vdW-DF-cx gives AuAlNCl in R3m (at the lattice parameters of AgAlNCl) (remark: doubtful) an average electron speed at the Fermi level of 2.160 10⁵ m/s.
r²SCAN gives V2W3C2N3 in Pm a near-Fermi-level density of states (DOS, window half-width ≈ 0.2 eV) of 0.182 states/eV per atom.
PET-OMat-S (machine-learned potential) gives Y2GaN3 in P-3m1 (pressurized to 10 GPa) a volume per atom of 12.3 Å3/atom.
HSE06 predicts that MnSe in R-3m ((0001) in-plane biaxial strain of -1%) (remark: doubtful: it includes the strain energy of another functional's geometry) has a strain energy Es of 5.424 meV atom⁻¹.
GGA-PBE gives Cs2AuScCl6 in P-3m1 (remark: doubtful) a mh* (harmonic average over directions) of 8.059 m0.
MACE-MPA-0 (machine-learned potential) gives HfNbAlC in P-3m1 a volume per atom of 15.7 Å3/atom.
r²SCAN gives Al2AsSb in Pmm2 a mh* (harmonic average over directions) of 0.236 m0.
Experiment gives Mg2GeO4 (spinel, Fd-3m) an optical gap of 5.1 eV (film, spectroscopic ellipsometry). HSE06 gives γ-Mg2GeO4 a calculated Eg (direct) of 5.140 eV.
GGA-PBEsol predicts that YScBN3 in Imm2 has a calculated density of 4.462 g/cc, an avg. NN distance rNN of 1.918 Å, an a-axis lattice constant of 3.118 Å, a b lattice parameter of 3.758 Å, a cell length c of 11.86 Å and an average B-site bond length (6 nearest neighbors) of 2.105 Å.
rev-vdW-DF2 gives Sn8S3Se3Te2 in Pm an a-axis lattice constant of 4.593 Å, a b lattice parameter of 4.191 Å, a cell length c of 23.18 Å, a calculated density of 5.723 g/cc, an avg. NN distance rNN of 2.749 Å and a conventional-cell β of 90.05 degrees.
Experiment gives unstrained BaSe (B1, Fm-3m) a refractive index of 2.268 (at 589 nm). Experiment gives unstrained BaSe (rock-salt, Fm-3m) an electronic permittivity of 4.97. r²SCAN predicts that rock-salt BaSe in Fm-3m (under uniaxial strain of +3.6% in the [111] direction) has a min. optical phonon freq. at Γ (imag. as negative) of 101.9 cm^-1, a ⟨ε∞⟩ of 4.732 and an orientationally averaged refractive index in the long-wavelength limit of 2.175.
In experiments on CdTe (F-43m), the band gap is 1.5 eV (sphalerite, at Γ). GW (G₀W₀@PBE) predicts that zinc-blende CdTe in F-43m has a calculated band gap of 1.32 eV.
SevenNet-0 (machine-learned potential) gives Ru2Co3Al5 in P-6m2 a C44 of 33.56 GPa, a ν_VRH of 0.332, a polycrystalline P-wave velocity of 5.277 km s⁻¹, an isotropic aggregate VS of 2.644 km s⁻¹ and a θD from elastic constants of 365.6 K.
GGA-PBEsol gives Cd3ZnSe4 in R-3m a near-Fermi-level density of states (DOS, window half-width ≈ 0.2 eV) of 0.316 states/eV per atom.
Experiment gives W (Im-3m) a C44 of 160.7 GPa (single crystal, 298 K), a Poisson's ratio of 0.28 (wire), a longitudinal speed of sound of 5220 m/s, or 5.22 km/s (298 K, annealed), a transverse speed of sound of 2.88 km/s and a Debye temperature of 315 K (calorimetric, fit at T near theta/2). LDA predicts that W in Im-3m has a C44 of 150.5 GPa, a ν_VRH of 0.294, a polycrystalline P-wave velocity of 5.258 km s⁻¹, an isotropic aggregate VS of 2.838 km s⁻¹ and a θD from elastic constants of 379.2 K.
When unstrained Ti2N (I41/amd) is measured, the volume is 12.58 Å³/atom (diffraction). GGA-PBEsol predicts that delta′-Ti2N in I41/amd ((001) in-plane biaxial strain of -0.75%) has a volume per atom of 12.2 Å3/atom.
GW (G₀W₀@PBE) predicts that ZnSiN2 in P3m1 ((0001) in-plane biaxial strain of -0.75%) has a calculated band gap of 2.04 eV.
PBE+U predicts that ZnCr2O4 in Fd-3m (NM calculation) has a calculated band gap of 0.00 eV.
GGA-PBEsol gives MgCd3Zn3Se7 in R3m ((0001) in-plane biaxial strain of +3%) an a-axis lattice constant of 4.267 Å, a cell length c of 70.05 Å, a calculated density of 5.010 g/cc, an avg. NN distance rNN of 2.523 Å, a shortest Cd–neighbor distance in the first coordination shell of 2.627 Å and a longest Cd–X distance (X = first-shell neighbor) of 2.638 Å.
GGA-PBEsol predicts that Ni3In2Bi2 in C2/m ((010) in-plane biaxial strain of -2.4%) has a volume per atom of 18.5 Å3/atom.
MACE-MPA-0 (machine-learned potential) predicts that HfZr2Nb2N5 in R3m has a min. optical phonon freq. at Γ (imag. as negative) of 66.09 cm^-1.
PET-OMAD-S (machine-learned potential) predicts that AlGaP2 in P-4m2 has a volume per atom of 20.3 Å3/atom.
GGA-PBE predicts that MnFePt6 in Fm-3m has a near-Fermi-level density of states (DOS, window half-width ≈ 0.2 eV) of 0.885 states/eV per atom, a near-EF spin polarization of -2.14 %, a Hill-averaged shear modulus GH of 88.82 GPa, an E_VRH of 234.9 GPa, a C11 of 307.7 GPa and a C12 of 177.1 GPa.
As measured, unstrained ZnSe (wurtzite, P63mc) has a band gap of 2.83 eV. PBEsol+D3(BJ) predicts that ZnSe in P63mc (at the lattice parameters of ZnS) has a calculated Eg (direct) of 1.820 eV.
r2SCAN+rVV10 predicts that Hg2O in Pn-3m (remark: doubtful) has a near-Fermi-level density of states (DOS, window half-width ≈ 0.2 eV) of 0.228 states/eV per atom.
PBE+D3(BJ) gives BiVS4 in P2/m an E_form of -0.53 eV per atom.
r²SCAN gives K2NiF4-type Sr2VO4 ((110) in-plane biaxial strain of -0.75%) a near-Fermi-level density of states (DOS, window half-width ≈ 0.2 eV) of 0.286 states/eV per atom, a near-EF spin polarization of 96.46 %, a largest single-site spin moment (m_max) of 0.992 μ_B, a strain energy Es of 1.512 meV atom⁻¹ and a ⟨σ∥⟩ (tension positive) of -2.207 GPa.
PET-OMat-S (machine-learned potential) predicts that Fe6CoPt in P4/mmm has a C44 of 108.4 GPa, a ν_VRH of 0.312, a polycrystalline P-wave velocity of 5.134 km s⁻¹, an isotropic aggregate VS of 2.686 km s⁻¹ and a θD from elastic constants of 387.1 K.
PBEsol+D3(BJ) gives ZnGePAs in P3m1 (on the lattice of ZnPbPAs) a near-Fermi-level density of states (DOS, window half-width ≈ 0.2 eV) of 0.110 states/eV per atom.
GGA-PBEsol gives CaCuSnO4 in I4mm (at 3 GPa) a calculated band gap of 0.00 eV.
r²SCAN predicts that LiPbAlP2 in Pmmm (on the lattice of LiPbAlAs2) has a calculated band gap of 0.00 eV.
PET-OMAD-S+D3(BJ) (machine-learned potential) gives Si2GeO6 in C222 (pressurized to 7.5 GPa) a volume per atom of 13.6 Å3/atom.